crystal; symmetry; expt.; method; remark; result
Ba₄Sb₂O(101)/BaO₂H₂(101̄) stack; -; -; r2SCAN+rVV10 with HSE06 band edges; -; "valence band offset of Ba₄Sb₂O with respect to BaO₂H₂ 3.89 eV; conduction band offset of Ba₄Sb₂O with respect to BaO₂H₂ -1.64 eV"
Bi/CdSe(0001); -; -; r2SCAN with HSE06 band edges; "this method failed a lab check: a barrier's change between two contacts on one III–V crystal; this method failed a lab check: a barrier's change between two nitrides or other such compounds on Si or Ge"; "barrier height ΦBn 0.113 eV; barrier height ΦBp 1.30 eV"
BaO₂(001)/FeS₂(100) stack; -; -; r2SCAN+rVV10; -; "work of separation per unit area 0.596 J/m2; shortest nearest-neighbor distance across the interface 3.07 Å; interface dipole Δ -0.568 eV"
Ir₂Si(001)/Al(100) stack; -; -; r2SCAN+rVV10; -; "work of separation per unit area 3.96 J/m2; shortest nearest-neighbor distance across the interface 2.39 Å; V_CPD 0.837 eV"
LaB₆(111)/GaAs(110); -; LaB6 on GaAs: Schottky barrier for electrons 0.9 eV (approximate, Au-LaB6 contact); r2SCAN+rVV10 with HSE06 band edges; this method failed a lab check: a barrier's change between two metals on one substrate; "barrier height ΦBn 0.825 eV; barrier height ΦBp 0.481 eV"
Ti₂GaC(0001)/MgTe(112̄0) stack; -; -; r2SCAN+rVV10; this method failed a lab check: work of separation; work of separation per unit area 1.84 J/m2
W(110) on Y₂SiO₅(001); -; -; r2SCAN+rVV10; this method failed a lab check: a work of adhesion's change between two substrates; "interface separation energy 1.46 J/m2; work of adhesion (limited to the metal's work of cohesion) 1.46 J/m2; Young's contact angle 129 deg"
SrMg₂Sb₂(101̄1)/BaZnF₄(110) stack; -; -; r2SCAN+rVV10 with HSE06 band edges; -; "valence band offset of SrMg₂Sb₂ with respect to BaZnF₄ 4.88 eV; conduction band offset of SrMg₂Sb₂ with respect to BaZnF₄ -0.996 eV"
In(110)/CaO(100); -; -; r2SCAN+rVV10 with HSE06 band edges; this method failed a lab check: a barrier's change between two metals on one substrate; "barrier height ΦBn 2.04 eV; barrier height ΦBp 3.27 eV"
4H-SiC/Ta₂O₅ interface; -; -; r2SCAN with hybrid band edges; a learned potential made the glass; valence-band offset ΔEv (barrier for holes) 2.08 eV
MoₓW₁₋ₓTe₂ (x = 0.25)/WS₂ van der Waals heterostructure; -; -; HSE06 with r2SCAN's spin-orbit shift; -; "theoretical bandgap of WS₂ 2.04 eV; theoretical bandgap of Mo₀.₂₅W₀.₇₅Te₂ 1.22 eV"
MgO₂H₂(0001)/Cu₂O(111) stack; -; -; r2SCAN+rVV10; -; "work of separation per unit area 0.700 J/m2; shortest nearest-neighbor distance across the interface 1.80 Å; interface dipole Δ -3.29 eV"
Y₂Ti₂O₇(110)/Cu₂SiS₃(010) stack; -; -; r2SCAN+rVV10 with HSE06 band edges; -; "valence band offset of Y₂Ti₂O₇ with respect to Cu₂SiS₃ -2.78 eV; conduction band offset of Y₂Ti₂O₇ with respect to Cu₂SiS₃ -0.789 eV"
F-43m BN(110) on C2/c SrAl4O7(001); -; -; r2SCAN+rVV10 with HSE06 band edges; -; "valence band offset of BN with respect to SrAl₄O₇ 2.08 eV; conduction band offset of BN with respect to SrAl₄O₇ 2.28 eV"
SrFI on PtSSe; -; -; HSE06 with r2SCAN's spin-orbit shift; -; "theoretical bandgap of PtSSe 2.11 eV; theoretical bandgap of SrFI 5.42 eV"
hexagonal SrIn₂P₂; P6₃/mmc; volume 25.86 Å³/atom (90 K, diffraction); r2SCAN+rVV10; -; cell volume per atom 26.1 Å³ per atom